First-principles data

Formula	Symmetry	Case	measured	Functional	Result
wurtzite AlN	P63mc	-1.2% uniaxial strain along [1-100]	unstrained AlN (P63mc): electron mobility 426 cm²/(V s); unstrained AlN (wurtzite, P63mc): hole mobility 14 cm²/(V s) (300 K, intrinsic)	PBEsol on HSE06 bands with spin–orbit coupling	electron mobility averaged over all directions at 300 K 805.1 cm²/(V s); electron mobility μ$_e$ in the loading direction at T = 300 K 911.8 cm²/(V s); electron mobility μ$_e$ at 300 K averaged over directions normal to the stress axis 751.7 cm²/(V s); directionally averaged hole mobility at 300 K 61.60 cm²/(V s); longitudinal hole mobility μ$_h$ (along the stress, T = 300 K) 22.73 cm²/(V s); μ$_p$ (⊥ stress, avg., 300 K) 81.04 cm²/(V s)
MgZnSe2	R-3m	-	-	PBEsol on HSE06 bands with spin–orbit coupling	electron mobility averaged over all directions at 300 K 173.3 cm²/(V s); basal-plane electron mobility at 300 K 174.1 cm²/(V s); electron mobility parallel to c at 300 K 171.9 cm²/(V s); electron mobility (strain-plane average, 300 K) 174.1 cm²/(V s); 300 K electron mobility, perpendicular to the plane of strain 171.9 cm²/(V s); directionally averaged hole mobility at 300 K 13.34 cm²/(V s)
zinc-blende BP	F-43m	-2% uniaxial strain along [111]	unstrained BP (F-43m): electron mobility 40 cm²/(V s) (300 K); unstrained BP (zincblende, F-43m): hole mobility 500 cm²/(V s) (300 K, heavy holes)	PBEsol on HSE06 bands with spin–orbit coupling	electron mobility averaged over all directions at 300 K 875.3 cm²/(V s); electron mobility μ$_e$ in the loading direction at T = 300 K 658.8 cm²/(V s); electron mobility μ$_e$ at 300 K averaged over directions normal to the stress axis 983.6 cm²/(V s); directionally averaged hole mobility at 300 K 3370 cm²/(V s); longitudinal hole mobility μ$_h$ (along the stress, T = 300 K) 6901 cm²/(V s); μ$_p$ (⊥ stress, avg., 300 K) 1604 cm²/(V s)
antifluorite Rb$_2$Se	Fm$\bar{3}$m	at 1 GPa	-	PBEsol on HSE06 bands with spin–orbit coupling	electron mobility averaged over all directions at 300 K 64.91 cm²/(V s)
zinc-blende AlP	F-43m	at 3 GPa	AlP (zincblende, F-43m) at ambient pressure: electron mobility 80 cm²/(V s) (300 K, high-purity)	PBEsol on HSE06 bands with spin–orbit coupling	electron mobility averaged over all directions at 300 K 568.0 cm²/(V s); directionally averaged hole mobility at 300 K 100.4 cm²/(V s)
wurtzite MgSe	P6$_3$mc	-	-	PBEsol on HSE06 bands with spin–orbit coupling	electron mobility averaged over all directions at 300 K 280.6 cm²/(V s); basal-plane electron mobility at 300 K 293.2 cm²/(V s); electron mobility parallel to c at 300 K 255.3 cm²/(V s); directionally averaged hole mobility at 300 K 19.03 cm²/(V s); basal-plane μ$_p$ at 300 K 11.75 cm²/(V s); 300 K hole mobility along the crystallographic c axis 33.60 cm²/(V s)
zinc-blende ZnSe	F-43m	+3% biaxial strain in the (110) plane	ZnSe (F-43m): hole mobility 28 cm²/(V s) (300 K, undoped); unstrained ZnSe (F-43m): electron mobility 600 cm²/(V s) (295 K)	PBEsol on HSE06 bands with spin–orbit coupling	electron mobility averaged over all directions at 300 K 716.5 cm²/(V s); electron mobility (strain-plane average, 300 K) 726.8 cm²/(V s); 300 K electron mobility, perpendicular to the plane of strain 695.7 cm²/(V s); directionally averaged hole mobility at 300 K 97.87 cm²/(V s); average μ$_h$ in the strain plane at 300 K 50.83 cm²/(V s); hole mobility perpendicular to the strained plane at 300 K 192.0 cm²/(V s)
AlBPSb	P3m1	+1.6% uniaxial strain along [0001]	-	PBEsol on HSE06 bands with spin–orbit coupling	electron mobility averaged over all directions at 300 K 671.9 cm²/(V s); electron mobility μ$_e$ in the loading direction at T = 300 K 893.0 cm²/(V s); electron mobility μ$_e$ at 300 K averaged over directions normal to the stress axis 561.4 cm²/(V s); directionally averaged hole mobility at 300 K 1174 cm²/(V s); longitudinal hole mobility μ$_h$ (along the stress, T = 300 K) 396.2 cm²/(V s); μ$_p$ (⊥ stress, avg., 300 K) 1563 cm²/(V s)